DFT results

formula & symmetry & case & experiment & functional & remark & result \\
\hline
LaCu & R-3m & on the lattice of SrCu & - & MS1 & - & D(E) averaged from about 0.2 eV below to about 0.2 eV above E$_{F}$ 0.950 states/eV per atom \\
CaSc2Au3 & P4/mmm & - & - & HSE06 & - & D(E) averaged from about 0.2 eV below to about 0.2 eV above E$_{F}$ 0.517 states/eV per atom \\
ordered Ga$_{0.25}$Al$_{0.75}$ & C2/m & - & - & HSE06 & - & D(E) averaged from about 0.2 eV below to about 0.2 eV above E$_{F}$ 0.319 states/eV per atom; mean Fermi speed 14.13 10⁵ m/s \\
TiTaNbRh & F$\bar{4}$3m & lattice parameters set to TiTaMoRh values & - & r2SCAN & - & D(E) averaged from about 0.2 eV below to about 0.2 eV above E$_{F}$ 0.874 states/eV per atom; orientationally averaged unscreened plasma frequency 4.678 eV; (ρλ)_avg over directions 10.62 10⁻¹⁶ Ω m² \\
Mn$_{2}$CSb & P6$_{3}$/mmc & - & - & LAK & - & D(E) averaged from about 0.2 eV below to about 0.2 eV above E$_{F}$ 0.521 states/eV per atom; spin polarisation in the vicinity of the Fermi level -8.67 %; largest on-site spin moment 2.970 Bohr magnetons \\
isoferroplatinum (FePt$_{3}$) & - & +3% uniaxial strain parallel to [110] & unstrained FePt3 (Pm-3m): ordered moment 3.3 μB (for Fe, neutron diffraction) & AM05 & not the ground state & D(E) averaged from about 0.2 eV below to about 0.2 eV above E$_{F}$ 1.213 states/eV per atom; mean Fermi speed 2.909 10⁵ m/s; spin polarisation in the vicinity of the Fermi level -43.60 %; largest on-site spin moment 3.242 Bohr magnetons \\
ordered In$_{0.5}$Ga$_{1.5}$AsBi & Amm2 & - & - & PBEsol+D3(BJ) & - & D(E) averaged from about 0.2 eV below to about 0.2 eV above E$_{F}$ 0.073 states/eV per atom \\
AgErS$_{2}$ & R$\bar{3}$m & lattice parameters set to KErS$_{2}$ values & - & PBEsol & - & D(E) averaged from about 0.2 eV below to about 0.2 eV above E$_{F}$ 1.593 states/eV per atom; mean Fermi speed 0.465 10⁵ m/s; spin polarisation in the vicinity of the Fermi level -92.22 %; largest on-site spin moment 2.727 Bohr magnetons \\
IrCu7 & Fm-3m & - & - & r2SCAN & - & D(E) averaged from about 0.2 eV below to about 0.2 eV above E$_{F}$ 0.438 states/eV per atom \\
Ta2WNbP4 & P-6m2 & - & - & WC & - & D(E) averaged from about 0.2 eV below to about 0.2 eV above E$_{F}$ 0.317 states/eV per atom \\
Ca$_{3}$InO & Pm$\bar{3}$m & P = 2 GPa & - & HSE06 & - & D(E) averaged from about 0.2 eV below to about 0.2 eV above E$_{F}$ 0.533 states/eV per atom \\
TaRh$_{5}$ & Cmmm & - & - & optB88-vdW & - & D(E) averaged from about 0.2 eV below to about 0.2 eV above E$_{F}$ 0.816 states/eV per atom \\
Ba2LaS3 & P-3m1 & on the lattice of Ca2LaS3 & - & HSE06 & - & D(E) averaged from about 0.2 eV below to about 0.2 eV above E$_{F}$ 0.217 states/eV per atom \\
MnAu$_{2}$Ga & Fm$\bar{3}$m & lattice parameters set to MnCu$_{2}$Ga values & - & PBEsol & - & D(E) averaged from about 0.2 eV below to about 0.2 eV above E$_{F}$ 0.352 states/eV per atom; mean Fermi speed 7.711 10⁵ m/s; spin polarisation in the vicinity of the Fermi level -15.85 %; largest on-site spin moment 3.201 Bohr magnetons \\
TlPd$_{5}$As & P4/mmm & lattice parameters set to CdPd$_{5}$As values & - & r2SCAN & - & D(E) averaged from about 0.2 eV below to about 0.2 eV above E$_{F}$ 0.152 states/eV per atom \\
ReRhCoSi & F$\bar{4}$3m & lattice parameters set to MnRhCoSi values & - & OFR2 & - & D(E) averaged from about 0.2 eV below to about 0.2 eV above E$_{F}$ 1.385 states/eV per atom; mean Fermi speed 2.178 10⁵ m/s; spin polarisation in the vicinity of the Fermi level -39.76 %; largest on-site spin moment 1.093 Bohr magnetons \\
NiAgIn4 & P4/mmm & at 3 GPa & - & PBEsol & - & D(E) averaged from about 0.2 eV below to about 0.2 eV above E$_{F}$ 0.356 states/eV per atom \\
ZrCuPdAl & F$\bar{4}$3m & lattice parameters set to ZrIrPdAl values & - & HSE06 & - & D(E) averaged from about 0.2 eV below to about 0.2 eV above E$_{F}$ 0.282 states/eV per atom; mean Fermi speed 5.538 10⁵ m/s \\
Mg$_{3}$Hf$_{4}$Zr$_{2}$ & P$\bar{1}$ & - & - & HSE06 & - & D(E) averaged from about 0.2 eV below to about 0.2 eV above E$_{F}$ 0.395 states/eV per atom \\
Co$_{3}$N & P6$_{3}$22 & +1.5% uniaxial strain parallel to [0001] & - & WC & - & D(E) averaged from about 0.2 eV below to about 0.2 eV above E$_{F}$ 1.236 states/eV per atom; spin polarisation in the vicinity of the Fermi level -47.19 %; largest on-site spin moment 0.909 Bohr magnetons \\
ordered Ge$_{0.5}$Si$_{2.5}$C & Amm2 & lattice parameters set to SnSi$_{5}$C$_{2}$ values & - & LDA & - & D(E) averaged from about 0.2 eV below to about 0.2 eV above E$_{F}$ 0.212 states/eV per atom \\
Zn$_{4}$LaCd & P4/mmm & - & - & SCAN & - & D(E) averaged from about 0.2 eV below to about 0.2 eV above E$_{F}$ 0.377 states/eV per atom \\
ordered RuGa$_{0.5}$Al$_{0.5}$ & Fm$\bar{3}$m & lattice parameters set to Co$_{2}$GaAl values & - & TPSS & - & D(E) averaged from about 0.2 eV below to about 0.2 eV above E$_{F}$ 0.665 states/eV per atom; mean Fermi speed 5.904 10⁵ m/s \\
ordered CuIn$_{0.5}$Ga$_{0.5}$ & P4/mmm & lattice parameters set to Ir$_{2}$InGa values & - & PBEsol & - & D(E) averaged from about 0.2 eV below to about 0.2 eV above E$_{F}$ 0.351 states/eV per atom; mean Fermi speed 10.07 10⁵ m/s; orientationally averaged unscreened plasma frequency 9.033 eV; Drude plasma frequency for light polarized in the basal plane 8.665 eV; c-axis Drude plasma frequency 9.727 eV; (ρλ)_avg over directions 7.509 10⁻¹⁶ Ω m² \\
W3Mo3Rh2 & P-4m2 & - & - & r2SCAN & doubtful & D(E) averaged from about 0.2 eV below to about 0.2 eV above E$_{F}$ 1.042 states/eV per atom \\
IrPt & Pmma & - & - & HSEsol & - & D(E) averaged from about 0.2 eV below to about 0.2 eV above E$_{F}$ 1.092 states/eV per atom \\
SnSi3 & Cmcm & - & - & LDA & - & D(E) averaged from about 0.2 eV below to about 0.2 eV above E$_{F}$ 0.122 states/eV per atom \\
ordered Al$_{0.5}$In$_{0.5}$Pt & Cmcm & lattice parameters set to MgPt$_{2}$In values & - & mBEEF & - & D(E) averaged from about 0.2 eV below to about 0.2 eV above E$_{F}$ 0.367 states/eV per atom \\
CsLiZnF$_{6}$ & P312 & - & - & r2SCAN & - & D(E) averaged from about 0.2 eV below to about 0.2 eV above E$_{F}$ 1.114 states/eV per atom \\
VNi$_{2}$Ag & P4/mmm & - & - & r2SCAN+rVV10 & - & D(E) averaged from about 0.2 eV below to about 0.2 eV above E$_{F}$ 0.909 states/eV per atom; mean Fermi speed 3.007 10⁵ m/s \\
AuCuGaAl & Cmme & - & - & HSE06 & - & D(E) averaged from about 0.2 eV below to about 0.2 eV above E$_{F}$ 0.233 states/eV per atom \\
TaRe$_{2}$MoP$_{4}$ & P3m1 & - & - & r2SCAN & - & D(E) averaged from about 0.2 eV below to about 0.2 eV above E$_{F}$ 0.509 states/eV per atom \\